Simulation summary

HfSSe (P2_1/m, no. 11), uniaxial strain ∥ [001]: +1.6% / r2SCAN+rVV10 (remark: without LO-TO splitting) / highest zone-center phonon frequency 311 cm-1
MgSnCSe (R3m, no. 160), -2.4% [11-20] uniaxial strain, lateral dimensions fixed / GGA-PBEsol (remark: without LO-TO splitting) / highest zone-center phonon frequency 638 cm-1
RhCo (P-6m2, no. 187), (0001) in-plane biaxial strain of +3%, no out-of-plane cell relaxation / PET-OMat-S (machine-learned potential) (remark: without LO-TO splitting) / highest zone-center phonon frequency 236 cm-1
Rb2S (rubidium sulfide) (Fm-3m, no. 225), lattice parameters set to K2S values / GGA-PBE (remark: without LO-TO splitting) / highest zone-center phonon frequency 178 cm-1
Sc3Ga5BAl3N12 (P31m, no. 157), under biaxial strain of -2% in the (10-10) plane / GGA-PBEsol (remark: without LO-TO splitting) / highest zone-center phonon frequency 827 cm-1
Re2Zn (I4/mmm, no. 139), lattice parameters set to Re2Al values / GGA-PBEsol (remark: without LO-TO splitting) / highest zone-center phonon frequency 226 cm-1
Hf4PtZn (C2/m, no. 12) / GGA-PBE (remark: without LO-TO splitting) / highest zone-center phonon frequency 172 cm-1
La2NF2Br (P-6m2, no. 187) / PET-MAD-S 1.6 (machine-learned potential) (remark: without LO-TO splitting) / highest zone-center phonon frequency 475 cm-1
AcBr3 (actinium bromide) (P6_3/m, no. 176) / r²SCAN (remark: without LO-TO splitting) / highest zone-center phonon frequency 150 cm-1
4H-zinc sulfide (P6_3mc, no. 186), under biaxial strain of +0.8% in the (0001) plane / GGA-PBEsol (remark: without LO-TO splitting) / highest zone-center phonon frequency 334 cm-1; vs experimental value: unstrained ZnS (F-43m): highest zone-centre phonon 277 cm⁻¹ (Raman scattering at room temperature)
LiBSe2 (P3m1), +1.5% biaxial strain in the (0001) plane / LDA (remark: without LO-TO splitting) / highest zone-center phonon frequency 781 cm-1
WC-type molybdenum phosphide, under biaxial strain of -1.2% in the (0001) plane / optB88-vdW (remark: without LO-TO splitting) / highest zone-center phonon frequency 398 cm-1; vs experimental value: unstrained MoP (P-6m2): highest zone-centre phonon 409 cm⁻¹ (single crystal, Raman at room temperature)
SnSe (tin selenide) (Cmcm, no. 63), uniaxial strain ∥ [100]: -1.5% / rVV10 (remark: without LO-TO splitting) / highest zone-center phonon frequency 153 cm-1
alpha-tin monoxide, under biaxial strain of +3.6% in the (001) plane / PBE+D3 (remark: without LO-TO splitting) / highest zone-center phonon frequency 367 cm-1
Cd3SeTe2 (P3m1, no. 156), at a pressure of 3 GPa / PBE+D3 (remark: without LO-TO splitting) / highest zone-center phonon frequency 200 cm-1
CdZnSe2 (P-3m1, no. 164), lattice parameters set to CdZnTe2 values / rev-vdW-DF2 (remark: without LO-TO splitting) / highest zone-center phonon frequency 184 cm-1